Computed values

Zr$_{2}$TiAuN in P4/mmm was studied in MACE-MPA-0 (machine-learned potential), where its bulk elastic modulus equals 138 GPa.
Within rVV10, Bi$_{2}$SnSe$_{5}$ in P1 (remark: without LO-TO splitting) is found to have a highest optical phonon frequency at Γ of 220 cm-1.
MgLaMn2Al in F222 was studied in DFT-HSE06, where its calculated E$_{g}$ equals 0.00 eV.
Within DFT-PBEsol, BaSnF6 in R-3m (+1% uniaxial strain along [11-20]) (remark: without LO-TO splitting) is found to have a highest optical phonon frequency at Γ of 563 cm-1.
BaSr2Mg in P4/mmm was studied in DFT-HSE06, where its C$_{13}$ equals 10.36 GPa, its C$_{33}$ equals 19.31 GPa, its C$_{44}$ equals 9.09 GPa, its Poisson's ratio (Voigt–Reuss–Hill average) equals 0.251, its longitudinal sound velocity v$_{l}$ (polycrystalline) equals 2.845 km s⁻¹ and its v$_{t}$ (polycrystal) equals 1.640 km s⁻¹.
Within LC-ωPBE, cubic Ca$_{2}$Ge (+1.5% biaxial strain parallel to (001), zero out-of-plane strain) is found to have a calculated E$_{g}$ (direct) of 5.053 eV.
Within DD-RSH-CAM, Mg2Al3InSe8 in R-3m is found to have a calculated E$_{g}$ of 2.35 eV.
BaAl$_{5}$ in P6/mmm (same cell size and shape as BaGa$_{5}$) was studied in DFT-r2SCAN, where its N(E) within ~0.2 eV of E$_{F}$ equals 0.403 states/eV per atom, its Drude plasma energy ħω_p averaged over directions equals 6.248 eV, its basal-plane Drude plasma energy ħω_p equals 7.289 eV, its c-axis Drude plasma frequency equals 3.292 eV, its direction-averaged resistivity scaling figure of merit (ρ$_{0λ}$) equals 12.15 10⁻¹⁶ Ω m² and its product of resistivity and electron mean free path in the ab plane equals 9.354 10⁻¹⁶ Ω m².
Ta$_{2}$AsP in Imm2 was studied in DFT-HSE06, where its N(E) within ~0.2 eV of E$_{F}$ equals 0.083 states/eV per atom.
Within GW (G0W0@HSE06), B$_{3}$PAsSb in Cm is found to have a calculated E$_{g}$ of 1.41 eV.
Within DFT-r2SCAN, Ga$_{4}$S$_{4}$TeSe in Imm2 (remark: without LO-TO splitting) is found to have a highest optical phonon frequency at Γ of 390 cm-1.
GaAl2N2P in P3m1 (-2.25% uniaxial strain along [11-20]) was studied in DFT-r2SCAN, where its N(E) within ~0.2 eV of E$_{F}$ equals 0.065 states/eV per atom, its strain energy equals 4.012 meV/atom and its σ (uniaxial, tension positive) equals -4.333 GPa.
Within HISS, NiAuCu2 in R3m (remark: doubtful) is found to have a net magnetization of 0.25 Bohr magnetons per atom.
LaY3O4F4 in I4mm was studied in DFT-PBEsol, where its CBM effective mass equals 1.57 m_0.
SrCo$_{3}$Ga$_{2}$ in P6/mmm was studied in AM05 (remark: doubtful), where its net magnetization equals 0.26 Bohr magnetons per atom.
Within r2SCAN+D3(BJ)-ATM, Mg$_{2}$Zn$_{3}$S$_{2}$Te$_{3}$ in Imm2 is found to have an average electronic part of the relative permittivity of 5.982 and an orientationally averaged refractive index in the long-wavelength limit of 2.446.
TiNbO$_{4}$ in Cmmm was studied in DFT-r2SCAN, where its N(E) within ~0.4 eV of E$_{F}$ equals 0.526 states/eV per atom and its highest Γ-point phonon frequency of the simulation cell equals 660.2 cm-1.
PtNO$_{2}$F$_{6}$ in Cmmm was studied in BLYP+SOC (remark: doubtful: the run may have ended in a false, metastable or unconverged electronic or spin state), where its N(E) within ~0.2 eV of E$_{F}$ equals 0.552 states/eV per atom and its maximum local spin moment equals 0.009 Bohr magnetons.
Within mBJ, Sc2GaN3 in I4/mmm (-1% biaxial strain in the (001) plane) is found to have a calculated E$_{g}$ (direct) of 1.492 eV.
In the lab, AlAsO4 (low-quartz type, P3121) shows a bulk modulus of 36 GPa (single crystal, single-crystal X-ray diffraction in diamond-anvil cell). AlAsO4 in Fd-3m was studied in MACE-MPA-0 (machine-learned potential), where its bulk elastic modulus equals 183 GPa.
MnCoNiTl in F-43m (on the lattice of MnCoNiSn) was studied in LDA+SOC, where its net magnetization equals 1.21 Bohr magnetons per atom.
Nb$_{6}$Pt$_{3}$CuNi$_{2}$ in C2/m was studied in DFT-PBEsol, where its lowest Γ-point phonon frequency excluding acoustic modes (imaginary reported as negative) equals 86.35 cm-1.
WRu$_{2}$Pd in P4/mmm was studied in DFT-PBEsol, where its N(E) within ~0.2 eV of E$_{F}$ equals 0.531 states/eV per atom, its average Fermi velocity equals 5.235 10⁵ m/s, its modulus of rigidity (Hill average) equals 181.0 GPa, its E$_{VRH}$ equals 456.1 GPa, its C$_{11}$ equals 505.2 GPa and its C$_{12}$ equals 192.7 GPa.
GeSiO$_{4}$ in Cmmm was studied in DFT-PBEsol (remark: without LO-TO splitting), where its highest optical phonon frequency at Γ equals 871 cm-1.